Simulation summary

HgZnTe2 in P-4m2, -3% (110) biaxial strain / Stillinger-Weber (force field) (remark: without LO-TO splitting) / highest zone-center phonon frequency 265 cm-1
Li2PbO2 in P2_12_12_1 / GGA-PBEsol / hole mass (harmonic mean over directions) 0.973 m_e / shear modulus (Hill average) 21.30 GPa / Young's modulus (Hill average) 54.24 GPa / Poisson's ratio (Hill average) 0.273 / longitudinal speed of sound in a polycrystal 3.285 km/s
trigonal selenium, uniaxial [11-20] strain of -1.6% / PBE+D3(BJ) / mean transverse strain 0.368 %
TiNbVN3 in P-6m2, P-6m2-ordered, unlike-pair fraction 14% / GGA-PBE / volume 9.8 Å³/atom
lead metavanadate in C2/m, +1.5% (001) biaxial strain, out-of-plane dimension fixed / rev-vdW-DF2 / energy relative to the unstrained cell 2.573 meV/atom / mean in-plane stress, positive in tension 2.221 GPa
Ag2AuSn in P3m1, +1.5% (0001) biaxial strain / MACE-MPA-0 (machine-learned potential) / volume 20.6 Å³/atom
Cu3Ni2 in P4/mmm / SevenNet-0 (machine-learned potential) / volume 11.4 Å³/atom
strontium lanthanum gallate in I4mm, uniaxial [110] strain of +1% / GGA-PBEsol (remark: without LO-TO splitting) / highest zone-center phonon frequency 640 cm-1; vs observed: unstrained SrLaGaO4 (alloy, I4/mmm): highest zone-centre phonon 663.2 cm⁻¹ (300 K, infrared reflectance fit)
Ru2GeSi in Pmc2_1 / GGA-PBEsol / density 9.048 g/cm³ / mean distance to the nearest neighbour 2.460 Å / lattice constant a 2.981 Å / lattice constant b 6.385 Å / lattice constant c 5.841 Å / mean distance from the Ru site to its 10 nearest neighbours 2.667 Å
Pt3S4Se2 in P-3m1, -1.5% biaxial strain in the (0001) plane / rVV10 / lattice constant a 3.631 Å / lattice constant c 15.77 Å / density 8.036 g/cm³ / mean distance to the nearest neighbour 2.459 Å / shortest distance from S to its first shell of neighbours 2.435 Å / longest distance from S to its first shell of neighbours 2.445 Å
PbGeSi4N8 in Pm / GGA-PBE / mean electron effective mass 0.54 m_e
Mg3Zn2Cd3Te8 in Pm / HSE06@PBE / computed smallest direct gap 1.896 eV